Calculated properties

| formula | space group | system | theory | remark | result | experiment |
|---|---|---|---|---|---|---|
| Mo$_{2}$RuNi | I4/mmm | (100) facet, film thickness 7.6 Å | DFT (LDA) | - | work function φ 4.8 eV | - |
| CsAcS$_{2}$ | R3m | (11-20) facet, film thickness 6.6 Å | DFT-r2SCAN | - | electron affinity (EA) 1.5 eV | - |
| NbCo$_{4}$Ni | F-43m | - | mBEEF | - | electronic density of states near the Fermi level (within about 0.4 eV) 1.035 states/eV per atom; spin polarization ratio near the Fermi energy -57.49 %; largest single-site spin moment (m$_{max}$) 1.639 Bohr magnetons | - |
| WMo2Ge3Si3 | Cm | Mn substituting for Mo (next to 6 Ge and 4 Si), 1 in 6 | HSE12s | - | electronic density of states near the Fermi level (within about 0.4 eV) 0.142 states/eV per atom; spin polarization ratio near the Fermi energy -39.14 %; net spin magnetic moment per cell 3.182 Bohr magnetons; largest single-site spin moment (m$_{max}$) 3.960 Bohr magnetons | - |
| Mg$_{2}$Ag$_{3}$In | P-3m1 | - | DFT-PBEsol | without LO-TO splitting | highest phonon wavenumber at q = 0 (without LO–TO splitting) 234 1/cm | - |
| Ag$_{2}$CuSn | P4/mmm | Vac$_{Cu}^{0}$ center, 32-atom cell, chemical potentials of the pure elements | PET-MAD-S 1.6 (machine-learned potential) | - | energy of formation 0.0 eV | - |
| half-Heusler TiIrAs | F-43m | - | DFT-PBEsol | - | volume 17 Å³ per atom | - |
| MoIr$_{2}$ | Pnma | (100) facet, film thickness 4.8 Å | DFT-PBEsol | - | electronic density of states near the Fermi level (within about 0.2 eV) 1.103 states/eV per atom | - |
| InNiO$_{3}$ | R3c | - | DFT-PBEsol | - | isotropic shear modulus μ (Hill approximation) 67.18 GPa; polycrystalline Young's modulus (Hill) 178.8 GPa; C$_{11}$ 317.3 GPa; C$_{12}$ 171.1 GPa; C$_{13}$ 123.6 GPa; C$_{33}$ 193.0 GPa | - |
| Pd$_{5}$Ag$_{3}$ | Cmmm | - | PET-MAD-S 1.6 (machine-learned potential) | - | formation energy per atom 0.0 eV atom⁻¹ | - |
| BiSeBr (bismuth selenobromide) | P3m1 | sheet, 4-layer-thick film | rVV10 | doubtful | IP 5.1 eV | - |
| Ta$_{2}$NbWSe$_{8}$ | Pmm2 | P$_{Se}$ center (next to 1 Ta and 2 W), site fraction 1/16 | rVV10 | - | substitution energy E$_{sub}$ 1.0 eV | - |
| Sn$_{3}$GeSe$_{4}$S$_{4}$ | P1 | - | rev-vdW-DF2 | - | reciprocal of the direction-averaged inverse hole effective mass 0.464 m0; alloy formation enthalpy from the Pc parent compounds GeSeS and SnSeS 0.307 meV/atom | - |
| NiAs-type TiSe | P63/mmc | Sn substituting for Ti, 1 in 18 | DFT-r2SCAN | - | substitution energy E$_{sub}$ 3.9 eV | - |
| ordered Fe$_{3}$Al$_{0.75}$Ga$_{0.25}$ | Imm2 | - | DFT-PBEsol | - | volume 12 Å³ per atom | - |
| Mg$_{5}$Y | R32 | (10-10) facet, film thickness 8.0 Å | DFT-PBEsol | - | theoretical bandgap energy 0.0 eV | - |
| MgTiO$_{3}$ (magnesium titanate) | P-1 | - | DFT-PBEsol | without LO-TO splitting | highest phonon wavenumber at q = 0 (without LO–TO splitting) 853 1/cm | MgTiO3 (R-3): highest zone-centre phonon = 714 cm⁻¹ (powder, 293 K, Raman spectroscopy) |
| Ti$_{4}$ZnGa$_{11}$ | P4mm | - | r2SCAN-L | - | electronic density of states near the Fermi level (within about 0.4 eV) 0.310 states/eV per atom | - |
| Ni$_{5}$PdAgBi | Amm2 | - | DFT-r2SCAN | - | total magnetic moment per atom 0.3 μB per atom | - |
| CaNi$_{3}$Si$_{2}$ | P6/mmm | Ni$_{Si}^{0}$ center, 36-atom cell, chemical potentials of the pure elements | DFT-HSE06 | doubtful: it includes the strain energy of another functional's geometry | energy of formation 1.3 eV | - |
| Sr$_{2}$Ni$_{2}$As$_{2}$N | C2/m | Sn$_{As}$ center, site fraction 1/8 | DFT-PBEsol | - | substitution energy E$_{sub}$ 0.7 eV | - |
| Ga2AlN2As | Pm | neutral N vacancy (site 2 of 4), 24-atom cell | DFT-PBEsol | - | electronic density of states near the Fermi level (within about 0.4 eV) 0.138 states/eV per atom | - |
| 2H-BaNiO3 | P63/mmc | Pd substituting for Ni, 1 in 6 | DFT-PBEsol | - | substitution energy E$_{sub}$ 1.4 eV | - |
| BaSr$_{7}$Ti$_{8}$O$_{24}$ | Pm-3m | Vac$_{O}^{0}$ center (site 1 of 2), 40 atoms per supercell | DFT-r2SCAN | doubtful: the moment doesn't fit the electron count, so bands are partly filled on this k-mesh | net spin magnetic moment per cell 1.283 Bohr magnetons; largest single-site spin moment (m$_{max}$) 0.220 Bohr magnetons | - |
| Fe2In3GaSe8 | C2 | - | DFT-HSE06 | - | total magnetic moment per atom 0.6 μB per atom | - |
| Y$_{2}$Ni$_{3}$B$_{6}$ | Cmmm | (010) facet, film thickness 8.6 Å | MS-PBEl | doubtful: it includes the strain energy of another functional's geometry | surface energy 2.9 J/m2 | - |
| Ba$_{4}$Cu$_{4}$P$_{2}$SbAs | Imm2 | - | DFT-PBEsol | - | mean interatomic distance between antimony and its 3 nearest neighbouring atoms 2.545 angstrom | - |
| Pt6Pd2Cu | P-6m2 | Ir substituting for Pt (next to 3 Pd and 9 Pt), 4.17% Ir | optB88-vdW | doubtful | electronic density of states near the Fermi level (within about 0.4 eV) 1.350 states/eV per atom | - |
| HfPdNiAl | P-3m1 | (11-20) surface, 10.4 Å film | r2SCAN+rVV10 | - | theoretical bandgap energy 0.0 eV | - |
| Hf5TiNbN7 | R3m | Sn substituting for Hf (site 4 of 5), 20% Sn | r2SCAN-L | - | electronic density of states near the Fermi level (within about 0.4 eV) 0.262 states/eV per atom | - |
| rock-salt scandium monosulfide | - | B$_{S}$ center, site fraction 1/16 | DFT-r2SCAN | - | electronic density of states near the Fermi level (within about 0.4 eV) 0.507 states/eV per atom | - |
| Zr$_{5}$Rh$_{2}$Pt | Fmmm | Au$_{Rh}$ center, site fraction 1/8 | SOGGA11 | doubtful: it includes the strain energy of another functional's geometry | substitution energy E$_{sub}$ 0.5 eV | - |